DFT results

Q: What does DFT (r2SCAN) give for Nb3Mn2Al3 (Immm) (remark: metallic, and in good metals electrons carry most of the heat)?
A: The B/G is 2.40, the speed of sound (longitudinal) is 5.58 km s⁻¹, the transverse sound velocity is 2.89 km s⁻¹, the Debye velocity is 3.23 km s⁻¹, the TD is 383 K and the minimum lattice thermal conductivity is 1.0 W/(m K).

Task: estimate the DFT (r2SCAN) result for Rb2Mo3O10 (C2/c).
Answer: B/G 2.39, speed of sound (longitudinal) 3.04 km s⁻¹, transverse sound velocity 1.58 km s⁻¹, Debye velocity 1.77 km s⁻¹, TD 202 K and minimum lattice thermal conductivity 0.51 W/(m K)

Task: estimate the r2SCAN+rVV10 result for Ba3Pd2As3 (Cmcm) (remark: metallic, and in good metals electrons carry most of the heat).
Answer: B/G 1.95, speed of sound (longitudinal) 3.77 km s⁻¹, transverse sound velocity 2.08 km s⁻¹, Debye velocity 2.32 km s⁻¹, TD 230 K and minimum lattice thermal conductivity 0.49 W/(m K)

Task: estimate the DFT (r2SCAN) result for Cr2B (C2/m) (remark: metallic, and in good metals electrons carry most of the heat).
Answer: B/G 1.67, speed of sound (longitudinal) 8.90 km s⁻¹, transverse sound velocity 5.14 km s⁻¹, Debye velocity 5.70 km s⁻¹, TD 806 K and minimum lattice thermal conductivity 2.4 W/(m K)
When Cr2B (Cr2B intermetallic, Fddd) is measured, the Debye temperature is 804 K (calorimetric, heat capacity).